β-HgS [F-43m] by optPBE-vdW => volume 27.5 Å3/atom [expt.: volume = 25.05 Å³/atom (diffraction)]
MgLu2SiO6 [I4/m] by r2SCAN => volume 9.9 Å3/atom
Ta2AuZn [P4/mmm] by r2SCAN => volume 16.5 Å3/atom
AgHg2InSe2S2 [Cm] by PBEsol => volume 26.2 Å3/atom
CaGa2Bi2O7 [R32] by SevenNet-l3i5 (machine-learned potential) => volume 16.9 Å3/atom
GaAlNP [P3m1], +4.5% uniaxial strain along [0001] by PBEsol => volume 15.8 Å3/atom
Ba2AuIn3 [Cm], at 8 GPa by r2SCAN => volume 26.5 Å3/atom
Ti2NbMoN2 [Imm2] by PBEsol => volume 12.5 Å3/atom
CsKRb2Mg4Sb4 [I4mm] by vdW-DF3-opt1 => volume 32.9 Å3/atom
SnGe6Si [P3m1] by revTPSS => volume 24.2 Å3/atom
KRbMg2P2 [P4mm] by r2SCAN => volume 25.9 Å3/atom
In2GaAs2P [Cm] by r2SCAN => volume 25.5 Å3/atom
MgZrFe4 [F-43m] by r2SCAN => volume 14.4 Å3/atom
Ba4Pt2ZnCuSb4 [Imm2] by r2SCAN => volume 30.1 Å3/atom
RbNaPdC2 [P3m1] by vdW-DF-cx => volume 23.1 Å3/atom
ST12 Ge, +3% biaxial strain in the (001) plane by SevenNet-0 (machine-learned potential) => volume 21.6 Å3/atom [expt.: unstrained Ge (P43212): volume = 20.45 Å³/atom (diffraction)]
Ba2MoO4 [I4/mmm] by HSE06 => volume 15.3 Å3/atom
2H-CuAlO2 [P63/mmc] by HSEsol => volume 9.7 Å3/atom [expt.: volume = 9.99 Å³/atom (diffraction)]
Au2SbTe [Amm2] by PBEsol => volume 23.5 Å3/atom
AlBN2 [Pmn21], +3% biaxial strain in the (100) plane by PBEsol => volume 8.4 Å3/atom
MnFe2In [Fm-3m] by r2SCAN => volume 15.0 Å3/atom
MgTi2Rh [P4mm], at 6 GPa by CHGNet 0.3.0 (machine-learned potential) (remark: doubtful: it relaxed to a cell whose proportions differ from the given one's by over 8%) => volume 15.7 Å3/atom
InGaP2 [P-4m2], 4 + 4 superlattice by GFN1-xTB (tight binding) => volume 24.1 Å3/atom
Fr2RhF5 [P4/mmm] by rMS-RPBEl => volume 25.5 Å3/atom
Rh5Au [P4/mmm] by PET-OMat-S (machine-learned potential) => volume 14.7 Å3/atom
Y4Hf3ZrBi4 [C2/m] by HISS => volume 26.1 Å3/atom
Cd5S2Se3 [Imm2] by r2SCAN => volume 27.4 Å3/atom
ScRhPtZn [F-43m] by HSE06 => volume 15.2 Å3/atom
NaRuF6 [R-3] by PET-OMat-S (machine-learned potential) (remark: doubtful: it relaxed to a cell whose proportions differ from the given one's by over 8%) => volume 16.9 Å3/atom
α-quartz SiO2 [P3221], +1.5% uniaxial strain along [0001] by PET-OMat-S+D3(BJ) (machine-learned potential) => volume 12.8 Å3/atom [expt.: unstrained SiO2 (P3221): volume = 12.55 Å³/atom (diffraction)]
Mg6AlSn [Amm2] by r²SCAN+SOC => volume 21.7 Å3/atom
TlGaO2Cl2 [C2/c] by HSE06+D3(BJ) => volume 18.1 Å3/atom